DFT results

LDA gives MoCoPt2 (P4/mmm) a net magnetic moment of 0.16 μB per atom. r²SCAN gives Co6Fe3Al2In (Immm) (-2.25% uniaxial strain along [100]) a net magnetic moment of 1.28 μB per atom. HISS gives FeCuSi (Cmcm) (under 8 GPa) a net magnetic moment of 0.00 μB per atom. HSE predicts that AgMnTiS4 (Imma) (-3% (001) biaxial strain) has a net magnetic moment of 0.00 μB per atom. r2SCAN+SOC gives MnAuCoGe (F-43m) a net magnetic moment of 1.55 μB per atom. SOGGA predicts that V2MoSe6 (P-6m2) has a net magnetic moment of 0.18 μB per atom. r2SCAN+rVV10 predicts that α-NiMoO4 (C2/m) has a net magnetic moment of 0.33 μB per atom. GGA-PBEsol predicts that MnPd3Ag4 (Immm) (↑↓↑↓ spin stacking of (110) planes) has a net magnetic moment of 0.00 μB per atom. WC predicts that cubic Laves phase ZrFe2 has a net magnetic moment of 0.95 μB per atom. As measured, ZrFe2 (Fd-3m) has a saturation moment per atom of 1.047 μB (4.2 K, saturation magnetization). r2SCAN+SOC gives LaRuVSi2 (I-4m2) a net magnetic moment of 0.17 μB per atom. HSE predicts that TlCdCrBr6 (P312) has a net magnetic moment of 0.33 μB per atom. GGA-PBEsol gives Ni3Ag (Pmm2) a net magnetic moment of 0.38 μB per atom. GGA-PBEsol gives Cr2NiAu (P4/mmm) (uniaxial [110] strain of -1.2%) a net magnetic moment of 0.00 μB per atom. LDA (VWN) gives AlB2-type chromium diboride a net magnetic moment of 0.13 μB per atom. OFR2 predicts that NbCo4Ti5 (P4/mmm) (remark: doubtful) has a net magnetic moment of 0.33 μB per atom. HSE12 gives TiW3Co8 (P-4m2) a net magnetic moment of 1.63 μB per atom.